vdW-DF gives a Bi-on-Se substitution in a sheet of In<sub>3</sub>AlGa<sub>2</sub>S<sub>3</sub>Se<sub>3</sub> (site fraction 1/9) (remark: doubtful) a work function of 4.74 eV. LDA predicts that CoNiSi<sub>2</sub>(0 1 0) (Pmc2<sub>1</sub>) (film 11.5 angstroms in thickness) has a work function of 4.15 eV. r2SCAN gives a sheet of TaNbS4 a work function of 6.15 eV. RPBE predicts that a (100)-cut slab of InBi (indium bismuthide) (thickness: approx. 10 Å) has a work function of 3.82 eV. r2SCAN gives the (0001) surface of ScAu3 (P63/mmc) (9.6 Å film) a work function of 4.36 eV. PBE gives XA-type Cr<sub>2</sub>CoAl(1 1 0) (film 8.1 angstroms in thickness) (remark: doubtful) a work function of 4.70 eV. PBEsol predicts that a nanosheet of NbWS<sub>2</sub>Se<sub>2</sub> (Pm) (1 ML) has a work function of 5.57 eV. PBE+D3(BJ) gives a nanosheet of 6R-tantalum disulfide (R3m) (1 ML) a work function of 5.91 eV. Experimentally, TaS2 (P63/mmc) has a work function of 5.6 eV. PBEsol gives Fe<sub>2</sub>GeS<sub>2</sub>Se(0 1 0) (Pc) (film 11.2 angstroms in thickness) (remark: doubtful) a work function of 4.35 eV. LDA predicts that the (1 1 0) surface plane of WGe<sub>2</sub> (tungsten digermanide) (I4/mmm) (film 9.4 angstroms in thickness) has a work function of 4.66 eV. vdW-DF-C09 gives a nanosheet of GeBi<sub>2</sub>SeTe<sub>3</sub> (R3m) (2L) (remark: doubtful) a work function of 4.35 eV. r2SCAN gives Ta<sub>2</sub>VC<sub>3</sub>(0 1 0) (Immm) (film 10.9 angstroms in thickness) a work function of 3.79 eV. LDA gives a nanosheet of 1T-titanium ditelluride (1 ML) a work function of 4.97 eV. As measured, TiTe2 (1T-CdI2 type, P-3m1) has a work function of 5.5 eV ((001) face, very-low-energy electron diffraction). LDA predicts that CoPt<sub>2</sub>NiSi<sub>2</sub>(11-20) (R3m) (film 3.9 angstroms in thickness) has a work function of 4.70 eV. optB88-vdW gives a sheet of GeBiSbTe4 (R3m, no. 160) (2 layers) (remark: doubtful) a work function of 4.56 eV. PBE+D3 gives the (110) surface of Cu (Fm-3m) (9.0 Å film) a work function of 4.35 eV. When the (110) surface of Cu (Fm-3m) is measured, the work function is 4.5 eV (single crystal, (110) face, angle-resolved photoemission). LDA gives LiCu<sub>2</sub>Sn(10-10) (P6<sub>3</sub>/mmc) (film 3.6 angstroms in thickness) a work function of 4.59 eV. LDA gives a nanosheet of tetragonal iron telluride (P4/nmm) (4L) a work function of 4.41 eV. As measured, FeTe (P4/nmm) has a work function of 4.43 eV (film, 10 layers, (001) face, UPS). rSCAN predicts that the (0001) surface of MgAl2 (P-3m1) (21.5 Å film) has a work function of 4.11 eV. RPBE predicts that body-centered cubic potassium(1 1 1) (film 21.4 angstroms in thickness) has a work function of 1.99 eV. In experiments on K (Im-3m), the work function is 2.25 eV (approximate, photoelectric threshold). PBEsol gives TiWC(11-20) (P3m1) (film 4.5 angstroms in thickness) a work function of 3.69 eV. PBEsol gives Ge<sub>3</sub>C(10-10) (P6<sub>3</sub>mc) (film 9.3 angstroms in thickness) a work function of 4.77 eV. PBEsol gives delta-Ni<sub>2</sub>Al<sub>3</sub>(10-10) (film 7.0 angstroms in thickness) a work function of 4.48 eV. revPBE gives TiMoN<sub>2</sub>(10-10) (P-3m1) (film 9.8 angstroms in thickness) a work function of 3.78 eV.